## lanthanum yttrium scandium oxide LaYSc2O6 (space group P-3m1, no. 164), (0001) in-plane biaxial strain of -1%
RPBE results
theoretical E_g: 3.31 eV

## K-Ag-In compound KAg4In6 (space group P-6m2, no. 187)
DFT-LDA results
remark: doubtful: it includes the strain energy of another functional's geometry
E_form: -0.10 eV per atom

## RuO2 (space group P42/mnm)
GGA-PBEsol results
a: 4.466 Å
c-axis lattice parameter: 3.094 Å
theoretical density: 7.161 g/cm³
average nearest-neighbor distance: 1.933 Å
shortest center-to-vertex distance in the Ru coordination polyhedron: 1.933 Å
longest Ru bond length in the first coordination shell: 1.973 Å
experiment: a = 4.51, c = 3.11 Å (tetragonal), density 6.97 g/cm³ (rutile)

## Cu2CdSnO4 (space group I4mm)
SevenNet-0 (machine-learned potential) results
atomic volume: 12.6 A^3/atom

## hafnium zirconium oxide HfZr3O8 (space group C2/m, no. 12), pressurized to 4 GPa
GGA-PBEsol results
average electron effective mass: 0.76 m_0

## LiNiOS (space group P3m1, no. 156)
GGA-PBEsol results
atomic volume: 11.1 A^3/atom

## WSnS4 (space group P2/m)
PBE+D3(BJ) results
W-site bond length averaged over the 6 nearest neighbours: 2.417 Å

## calcium cobalt germanide CaCo2Ge2 (space group I4/mmm, no. 139), at the lattice parameters of YCo2Ge2
GGA-PBEsol results
electronic DOS in a window of about ±0.2 eV centered on the Fermi energy: 0.455 states/eV per atom
direction-averaged Drude plasma frequency: 3.857 eV
intraband plasma frequency ω_p (E ∥ ab): 3.443 eV
bare c-axis plasma frequency ω_p,c: 4.574 eV
ρ_0λ averaged over transport directions: 15.89 10⁻¹⁶ Ω m²
basal-plane ρλ: 17.84 10⁻¹⁶ Ω m²

## yttrium scandium gallium nitride Y6ScGaN8 (space group C2/m, no. 12)
WC results
remark: doubtful: the gap is so narrow that the bands may be inverted
hole eff. mass (directional harmonic avg.): 0.417 m_0

## InAlS3 (space group P63/mmc), -0.5% uniaxial strain along [11-20]
HSE06@PBE results
remark: doubtful: the k-points may have missed a band edge, or a crossing of bands
theoretical E_g: 2.18 eV

## magnesium lutetium oxide MgLu2O4 (space group I4/mmm, no. 139), pressurized to 4.5 GPa
MACE-MPA-0+D3(BJ) (machine-learned potential) results
lowest ω_opt(Γ) (< 0 if imaginary): -105.9 cm^-1

## CsCl-type cobalt monosilicide, (111) in-plane biaxial strain of +2.4%
DFT-LDA results
net magnetization: 0.24 Bohr magnetons per atom

## Ta2W3CN4 (space group P-6m2, no. 187)
GGA-PBEsol results
bulk modulus B: 374 GPa

## Zn2GaAl3 (space group Pmmm), at 3 GPa
GGA-PBE results
atomic volume: 18.0 A^3/atom

## zinc cadmium oxide ZnCdO2 (space group P4/mmm, no. 123), (100) in-plane biaxial strain of +1.2%
GGA-PBEsol results
theoretical E_g: 0.00 eV

## cubic perovskite calcium stannate (space group Pm-3m, no. 221)
GGA-PBE results
atomic volume: 13.4 A^3/atom
experiment: volume 10.97 Å³/atom (diffraction)

## tantalum tungsten titanium selenide TaW2TiSe8 (space group Pmm2, no. 25)
optB88-vdW results
electronic DOS in a window of about ±0.4 eV centered on the Fermi energy: 0.503 states/eV per atom

## HfGeSi2O8 (space group P3m1, no. 156)
DFT-LDA results
atomic volume: 20.6 A^3/atom

## TaNbO4 (space group Cmmm)
PET-OMat-S (machine-learned potential) results
lowest ω_opt(Γ) (< 0 if imaginary): 93.50 cm^-1

## In5P4As (space group I-4, no. 82)
r²SCAN results
remark: without LO-TO splitting
highest optical phonon frequency at Γ: 338 cm^-1

## alpha-quartz SiO2 (space group P3221), +2.4% biaxial strain in the (0001) plane, other dimensions held
HSE06@PBE results
theoretical E_g: 7.53 eV
experiment: SiO2 (P3221): optical gap 8.5 eV (the onset of absorption, not the exciton's peak, at 80 K, by optical absorption, on a single crystal)

## strontium hafnium tin oxide Sr2HfSnO6 (space group C2/m, no. 12), pressurized to 1.5 GPa
GGA-PBEsol results
atomic volume: 13.4 A^3/atom

## Mn-Co-Pt compound Mn3Co3Pt2 (space group P4mm, no. 99), (001) in-plane biaxial strain of -1%
r²SCAN results
remark: not the ground state
net magnetization: 2.27 Bohr magnetons per atom

## titanium iridium silicide Ti3IrSi4 (space group Pm, no. 6), under uniaxial strain of -0.75% in the [100] direction
r²SCAN results
electronic DOS in a window of about ±0.2 eV centered on the Fermi energy: 0.512 states/eV per atom
strain energy per atom: 0.630 meV atom⁻¹
stress along the uniaxial loading direction (positive for tension): -1.696 GPa

## KScIrO4 (space group I4mm)
SevenNet-l3i5 (machine-learned potential) results
atomic volume: 13.0 A^3/atom

## Ca-Li-Co compound CaLi9Co2 (space group P6/mmm, no. 191)
PET-OMat-S (machine-learned potential) results
remark: without LO-TO splitting
highest optical phonon frequency at Γ: 392 cm^-1

## InB7N8 (space group Cmm2, no. 35), pressurized to 4 GPa
HSE06@PBE results
theoretical E_g: 3.83 eV

## Pd4GeSi (space group C2/m, no. 12), (001) in-plane biaxial strain of -2.4%
GGA-PBEsol results
longest Pd bond length in the first coordination shell: 3.125 Å
strain component in the direction normal to (001): 3.200 %

## Ta2PbSiGe4 (space group P-42m, no. 111), (001) in-plane biaxial strain of +2%
GGA-PBEsol results
electronic DOS in a window of about ±0.2 eV centered on the Fermi energy: 0.677 states/eV per atom

## cristobalite-type aluminum phosphate (space group I-4, no. 82)
GGA-PBE results
theoretical E_g^dir: 5.656 eV

## gold copper oxide AuCuO (space group Cmme, no. 67)
MACE-MPA-0 (machine-learned potential) results
remark: doubtful: it relaxed to a cell whose proportions differ from the given one's by over 8%
E_form: -0.26 eV per atom

## Al4TeSe2S (space group P3m1, no. 156)
PBE+D3(BJ) results
theoretical E_g: 0.63 eV